Calculated properties

Calculations on Mo₃Sb₂V₃ (space group R32, rhombohedral) with PBEsol yield an E_form of -0.17 eV per atom.
With SevenNet-0 (machine-learned potential), we obtain for Mo₂PtRh (space group Pmm2, orthorhombic) an isotropic shear modulus μ (Hill approximation) of 56.79 GPa, an E_VRH of 159.0 GPa, a Poisson's ratio ν_H in the Hill approximation of 0.400, a longitudinal wave velocity of the polycrystalline aggregate of 5.043 km/s, a speed of sound (shear waves, polycrystal) of 2.061 km/s and a Debye characteristic temperature from elastic data of 280.3 K.
Calculations on 1T-Se₂Ta (space group P3̄m1, trigonal) (+1% [11̄00] uniaxial strain) with rVV10 (remark: without LO-TO splitting) yield a highest Γ-point phonon frequency of 249 1/cm.
With HSE06, we obtain for AsLaRu₂Si (space group I4mm, tetragonal) ((001) in-plane biaxial strain of -1%) a lowest q = 0 optical phonon frequency ν_opt (minus sign if imaginary) of 123.7 1/cm.
With r²SCAN, we obtain for Ba₂O₆ScTa (space group Amm2, orthorhombic) (fixed ScPb₂TaO₆ cell) an average nearest-neighbor distance of 2.134 Å and an average distance from the Ba site to its 3 nearest neighbors of 2.773 Å.
Calculations on CuPt₅ (space group P4/mmm, tetragonal) (fixed Au₅Cu cell) with PBEsol yield an average DOS within approximately ±0.2 eV of the Fermi level of 1.680 states/eV per atom, a Drude plasma energy ħω_p averaged over directions of 5.468 eV, a bare in-plane plasma frequency ω_p,ab of 5.787 eV, a ħω_p,c of 4.767 eV, an orientationally averaged ρλ figure of merit of 6.877 10⁻¹⁶ Ω m² and a resistivity–mean free path product in the basal plane of 5.853 10⁻¹⁶ Ω m².
With BEEF-vdW, we obtain for Au₄Cu (space group I4/mmm, tetragonal) an average DOS within approximately ±0.2 eV of the Fermi level of 0.284 states/eV per atom.
With HSE06, we obtain for CGePb₂ (space group P4̄m2, tetragonal) an average DOS within approximately ±0.2 eV of the Fermi level of 0.172 states/eV per atom.
With HISS, we obtain for kotulskite (PdTe) (-2.25% axial strain along [0001] at fixed cross-section) a calculated bandgap energy of 0.00 eV. In experiments on unstrained PdTe (P63/mmc), the band gap is 0 eV (a metal, no gap).
With r²SCAN, we obtain for As₂Ga₂In₃P₃ (space group Imm2, orthorhombic) ((001) in-plane biaxial strain of +1%) a calculated min. direct gap of 0.757 eV.
Calculations on CuHfTi (space group I4mm, tetragonal) (+3% [100] uniaxial strain) with LDA yield an average DOS within approximately ±0.2 eV of the Fermi level of 0.651 states/eV per atom and a Fermi velocity averaged over the Fermi surface of 3.200 10⁵ m/s.
With PET-OMat-S (machine-learned potential), we obtain for Cu₄Se₄Ti (space group I4̄2m, tetragonal) a mean atomic volume of 20.2 Å^3/atom.
Calculations on HfTiZnGa (space group I-4m2) with PBEsol yield an average DOS within approximately ±0.2 eV of the Fermi level of 0.784 states/eV per atom, a Fermi velocity averaged over the Fermi surface of 3.433 10⁵ m/s, an isotropic shear modulus μ (Hill approximation) of 55.20 GPa, an E_VRH of 144.3 GPa, an elastic stiffness c11 of 185.9 GPa and an elastic stiffness c12 of 80.81 GPa.
With HSE06, we obtain for ordered ScP₀.₂₅As₀.₇₅ (space group Cmmm, orthorhombic) (+3% [010] uniaxial strain) a calculated bandgap energy of 0.00 eV.
With r²SCAN, we obtain for BeGeSb₂ (space group I4̄2d, tetragonal) a mean atomic volume of 25.4 Å^3/atom.
Calculations on AsIn₅P₂Sb₂ (space group R3m, rhombohedral) with HISS yield a calculated min. direct gap of 0.205 eV.
Calculations on CuHf₄Pd (space group P4/mmm, tetragonal) with PBEsol yield a calculated bandgap energy of 0.00 eV.
With HSE06, we obtain for GeMoO₂ (space group C2/m, monoclinic) a B_0 of 159 GPa.
Calculations on MgPb₂Sn₂Te₅ (space group R3m, rhombohedral) with r²SCANh yield a calculated bandgap energy of 0.81 eV.
With HSE06, we obtain for CaO₃Sr₂ (space group P3̄m1, trigonal) a lattice parameter a of 3.559 Å, a c of 8.739 Å, a D_calc of 4.561 g/cm3, an average nearest-neighbor distance of 2.505 Å and an average bond length from Ca to its 6 closest atoms of 2.460 Å.
With r²SCAN+rVV10, we obtain for CdO₂Rb₂ (space group I4/mmm, tetragonal) a mean atomic volume of 23.8 Å^3/atom.
With HSE06, we obtain for Co₅Ni (space group P4/mmm, tetragonal) (remark: doubtful: the run may have ended in a false, metastable or unconverged electronic or spin state; without LO-TO splitting) a highest Γ-point phonon frequency of 305 1/cm.
Calculations on TiAl2Si2 (space group P-3m1) with r²SCAN yield an E_form of -0.10 eV per atom.
Calculations on Ag₂GaInSe₂Te₂ (space group C2, monoclinic) with PET-MAD-S 1.6 (machine-learned potential) yield a mean atomic volume of 29.3 Å^3/atom.